DFT results

We ran GW (G0W0 from PBE) on Pb<sub>5</sub>SO<sub>8</sub> (P2<sub>1</sub>/c, #14) (-1% biaxial strain in the (001) plane) and found that its calculated E<sub>g</sub> (direct) is 3.113 eV.
When iodine pentafluoride (IF<sub>5</sub>) (Cmc2<sub>1</sub>, #36) (at 3 GPa) is calculated with CAM-B3LYP, the calculated E<sub>g</sub> (direct) is 9.333 eV.
When sodium cadmium arsenide (Na<sub>4</sub>CdAs<sub>2</sub>) (R-3m, #166) (+1.2% biaxial strain in the (0001) plane) is calculated with GW (G0W0 from r²SCAN), the calculated E<sub>g</sub> (direct) is 1.589 eV.
We ran DD-r²SCANH on rubidium indium bismuth chloride (Rb<sub>2</sub>InBiCl<sub>6</sub>) (R3, #146) (on the lattice of K2InBiCl6) and found that its calculated E<sub>g</sub> (direct) is 3.524 eV.
When Al<sub>6</sub>N<sub>2</sub>P<sub>3</sub>As (P3m1, #156) (at 8 GPa) is calculated with HSE, the calculated E<sub>g</sub> (direct) is 0.279 eV.
When HgZn<sub>3</sub>STe<sub>3</sub> (R3m, #160) (-0.75% biaxial strain in the (0001) plane) is calculated with HSE, the calculated E<sub>g</sub> (direct) is 0.510 eV.
When bismuth molybdenum nitride (BiMoN<sub>3</sub>) (Ama2, #40) (+1% uniaxial strain along [100]) is calculated with HSE, the calculated E<sub>g</sub> (direct) is 1.909 eV, the E<sub>strained</sub> − E<sub>unstrained</sub> is 0.944 meV/atom and the applied uniaxial stress (σ > 0 for tension) is 2.008 GPa.
We ran HSE06+D3(BJ) on SbS2 (C2/m) (-3% biaxial strain in the (001) plane) and found that its calculated E<sub>g</sub> (direct) is 2.179 eV.
When Zr2N2O (C2/m) (+3% biaxial strain in the (100) plane, other dimensions held) is calculated with HSE, the calculated E<sub>g</sub> (direct) is 3.077 eV.
We ran DFT-LDA on indium gallium nitride (InGaN<sub>2</sub>) (P-3m1, #164) and found that its calculated E<sub>g</sub> (direct) is 0.931 eV. When In0.5Ga0.5N (alloy, wurtzite, P63mc) is measured, the band gap is 1.75 eV (film, 295 K, optical absorption).
When NaBa2O6Br (Fm-3m) is calculated with LDA (VWN), the calculated E<sub>g</sub> (direct) is 0.717 eV.
We ran vdW-DF-cx on Sn<sub>2</sub>Ge<sub>5</sub>Se<sub>3</sub>Te<sub>4</sub> (Cm, #8) (+1% biaxial strain in the (100) plane) and found that its calculated E<sub>g</sub> (direct) is 0.218 eV.
We ran GW (G0W0 from r²SCAN) on In<sub>4</sub>Al<sub>2</sub>P<sub>3</sub>Sb<sub>2</sub>As (R3, #146) and found that its calculated E<sub>g</sub> (direct) is 0.542 eV.
When MgCd<sub>5</sub>Se<sub>2</sub>Te<sub>4</sub> (P3m1, #156) is calculated with HSE, the calculated E<sub>g</sub> (direct) is 1.284 eV.
When tin selenide (SnSe) (I4/m, #87) (at 1 GPa) is calculated with HSE, the calculated E<sub>g</sub> (direct) is 1.657 eV. Experimentally, SnSe (orthorhombic (GeS-type, Pnma)) at ambient pressure has a smallest direct gap of 1.07 eV (single crystal, 20 K, photoreflectance).
We ran HSE06+D3(BJ) on stibnite Sb2S3 (Pnma) (+0.75% uniaxial strain along [001]) and found that its calculated E<sub>g</sub> (direct) is 1.990 eV. Experimentally, unstrained Sb2S3 (Pnma) has a smallest direct gap of 1.72 eV (single crystal, optical absorption).
We ran N12-SX on C<sub>5</sub>FeO<sub>5</sub> (C2/c, #15) (at 6 GPa) and found that its calculated E<sub>g</sub> (direct) is 4.710 eV.
When C<sub>2</sub>H<sub>6</sub>N<sub>10</sub>S<sub>2</sub> (P-1, #2) is calculated with PBE0-1/3, the calculated E<sub>g</sub> (direct) is 4.801 eV.
When Ti<sub>2</sub>PtS<sub>4</sub>Se<sub>2</sub> (Cm, #8) is calculated with mBEEF, the calculated E<sub>g</sub> (direct) is 0.597 eV.
When C<sub>20</sub>H<sub>14</sub>F<sub>4</sub>O<sub>4</sub> (P-1, #2) (at 2 GPa) is calculated with HSE06+D3(BJ), the calculated E<sub>g</sub> (direct) is 3.485 eV.
We ran HSE06@PBE on calcium gallium tantalum oxide (Ca<sub>2</sub>GaTaO<sub>6</sub>) (I4/m, #87) and found that its calculated E<sub>g</sub> (direct) is 6.194 eV.
When cadmium mercury zinc sulfide (Cd<sub>2</sub>HgZnS<sub>4</sub>) (Cm, #8) is calculated with HSE, the calculated E<sub>g</sub> (direct) is 1.717 eV.
We ran r²SCAN+D3(BJ) on C<sub>20</sub>H<sub>20</sub>S<sub>2</sub> (P-1, #2) (at 2 GPa) and found that its calculated E<sub>g</sub> (direct) is 2.657 eV.
We ran HSE on PdPtSe<sub>2</sub>O<sub>6</sub> (P-1, #2) (-2% uniaxial strain along [001]) and found that its calculated E<sub>g</sub> (direct) is 2.849 eV.
We ran GGA-PBEsol on lithium aluminate (LiAlO<sub>2</sub>) (P6<sub>3</sub>/mmc, #194) (at 12 GPa) and found that its calculated E<sub>g</sub> (direct) is 4.311 eV.
When lead tin sulfide (Pb<sub>7</sub>SnS<sub>8</sub>) (Fm-3m, #225) is calculated with GW (G0W0 from r²SCAN), the calculated E<sub>g</sub> (direct) is 0.189 eV.
We ran r²SCAN on orthorhombic antiperovskite Ba<sub>3</sub>GeO (+2.4% shear strain between [001] and [100]) and found that its calculated E<sub>g</sub> (direct) is 0.502 eV. Experimentally, Ba3GeO (Pnma) has an optical gap of 0.58 eV (at an unstated temperature, by diffuse reflectance, on a polycrystal).
We ran TASK on Ag3AsS3Te (R3m) and found that its calculated E<sub>g</sub> (direct) is 0.896 eV.
When AgCNSe (Pnnm, #58) (+2.4% biaxial strain in the (010) plane) is calculated with HSE, the calculated E<sub>g</sub> (direct) is 3.070 eV.
We ran vdW-DF-C09 on magnesium acetylide (MgC<sub>2</sub>) (P4<sub>2</sub>/mnm, #136) (+1.5% biaxial strain in the (110) plane) and found that its calculated E<sub>g</sub> (direct) is 3.021 eV.
We ran HISS on a sheet of WMoS3Se (+2% uniaxial strain in its plane, at right angles to a shortest lattice vector) and found that its calculated E<sub>g</sub> (direct) is 2.116 eV, its E<sub>strained</sub> − E<sub>unstrained</sub> is 5.231 meV/atom and its in-plane uniaxial stress (+ tensile, − compressive) is 2.830 N/m.
When Ga<sub>3</sub>Al<sub>3</sub>P<sub>4</sub>Sb<sub>2</sub> (P3m1, #156) (on the lattice of Ga3Al3P4As2) is calculated with HSE, the calculated E<sub>g</sub> (direct) is 0.857 eV, the G<sub>H</sub> is 45.08 GPa, the Young's modulus (Voigt–Reuss–Hill average) is 118.1 GPa, the single-crystal elastic constant C11 is 171.1 GPa, the single-crystal elastic constant C12 is 70.41 GPa and the single-crystal elastic constant C13 is 64.05 GPa.